| Crystal | Symmetry | Theory | Average volume per atom [Å^3/atom] | expt. |
|---|---|---|---|---|
| B27-titanium monoboride | - | MACE-MPA-0 (machine-learned potential) | 10.5 | volume 10.67 Å³/atom (diffraction) |
| Ge2HfZrO6 | #99 | SevenNet-0 (machine-learned potential) | 14.2 | - |
| Ni2SSe | #166 | WC | 13.7 | - |
| BaSrHfTiO6 | P4/nmm | SevenNet-l3i5 (machine-learned potential) | 13.7 | - |